Calculated properties

- NbZrSi2O8 in I-4m2, no. 119, uniaxially strained by +3.6% along [001]: PBE mean density of states in a window of roughly ±0.4 eV centred on E_F 0.285 states/eV per atom
- TlAlH4 in I4/mcm, no. 140: PBE a 4.907 Å, c 12.19 Å, density 5.329 g/cc, mean nearest-neighbour distance 1.916 Å, d_min(Al–first shell) 1.724 Å, longest Al bond length in the first coordination shell 1.769 Å
- MnZn2O3 in Immm, no. 71: PBE+U a 3.095 Å, unit cell dimension b 4.418 Å, c 9.303 Å
- Mg2Cd4S3Te3 in P3m1, no. 156: PBE0@PBE calculated smallest direct gap 1.758 eV
- MgSnS2 in P4/nmm, no. 129: rVV10 (remark: without LO-TO splitting) maximum zone-center phonon frequency (no LO-TO splitting) 374 cm^-1
- cubic tungstic oxide, +1.5% (110) biaxial strain: rVV10 average volume per atom 14.5 Å³ per atom [lab value: unstrained WO3 (P21/c): volume = 13.22 Å³/atom (diffraction)]
- Zn3GeSSe2Te, 2D slab: PBE+rVV10L CBM depth below vacuum 3.68 eV
- HfSSe in C2/m, no. 12: PBE+D3(BJ) G_Hill 27.03 GPa, Young's modulus E in the Hill approximation 65.07 GPa
- HfSiC2 in P3m1, no. 156: optB88-vdW (remark: doubtful: it includes the strain energy of another functional's geometry) formation energy -0.19 eV/atom
- beta-disodium disulfide in P6_3/mmc, no. 194, +1.5% (11-20) biaxial strain: PBEsol a 4.496 Å, c 10.19 Å, density 2.076 g/cc, mean nearest-neighbour distance 2.517 Å, d_min(S–first shell) 2.160 Å, longest S bond length in the first coordination shell 2.160 Å [lab value: unstrained NaS (β, Li2O2 type, P63/mmc): density = 2.05 g/cm³; unstrained NaS (P63/mmc): a = 4.494, c = 10.228 Å (X-ray rotation and powder photographs)]
- Li5TiP3 in C2/c, no. 15: rSCAN (remark: doubtful: it includes the strain energy of another functional's geometry) formation energy -0.88 eV/atom
- NiSnO2Cl2, 2D slab, uniaxial strain ε_xx = +1.5%, x ∥ shortest lattice vector: PBE maximum local spin moment 1.551 μB, E(ε) − E(0) 1.676 meV atom⁻¹, σ_2D (uniaxial, tensile positive) 1.504 N/m
- CdBi2Se4, 2D slab: revPBE+D3 mean in-plane stiffness (2D Young's modulus) 85.54 N/m
- ordered Sn0.2Si0.3Ge0.5 in R3m, no. 160: GFN1-xTB (tight binding) lowest optical-branch frequency at the BZ center (negative for an imaginary mode) 27.72 cm^-1
- Ru2IrNi in P3m1: LDA (remark: doubtful: it includes the strain energy of another functional's geometry) formation energy 0.06 eV/atom
- W2S3Se in Pmn21: r²SCAN+D3(BJ) formation energy -0.89 eV/atom
- cubic cesium lead tribromide in Pm-3m, no. 221, [110] axis strained by +2.4%, remaining dimensions unchanged: PBEsol average electron effective mass 0.21 m₀
- scandium(III) oxide (Sc2O3) in R-3c, no. 167: MACE-MPA-0 (machine-learned potential) ΔE (vs. Pna21 phase) -38.18 meV atom⁻¹
- FeCoB in Cm, no. 8, uniaxially strained by -1.6% along [010]: PBEsol a 7.108 Å, unit cell dimension b 4.078 Å, c 7.015 Å, density 8.205 g/cc, mean nearest-neighbour distance 2.089 Å, d_min(B–first shell) 2.018 Å
- TaSi7C8 in R3m, no. 160: MACE-MPA-0 (machine-learned potential) G_Hill 119.5 GPa, Young's modulus E in the Hill approximation 300.4 GPa, single-crystal elastic constant C11 391.1 GPa, single-crystal elastic constant C12 127.9 GPa, single-crystal elastic constant C13 93.97 GPa, single-crystal elastic constant C33 441.6 GPa
- niobium monophosphide (NbP) in I4_1md, no. 109: WC average volume per atom 15.6 Å³ per atom
- BaSrZrSnO6 in F-43m, no. 216: HSE06@PBE calculated E_gap 6.07 eV
- IrNiSi2 in Pmn2_1, no. 31: SCAN mean density of states in a window of roughly ±0.2 eV centred on E_F 0.163 states/eV per atom
- Y2Al3N5 in Immm, no. 71, lattice fixed to that of Y2Sc3N5: PBEsol lowest optical-branch frequency at the BZ center (negative for an imaginary mode) -300.0 cm^-1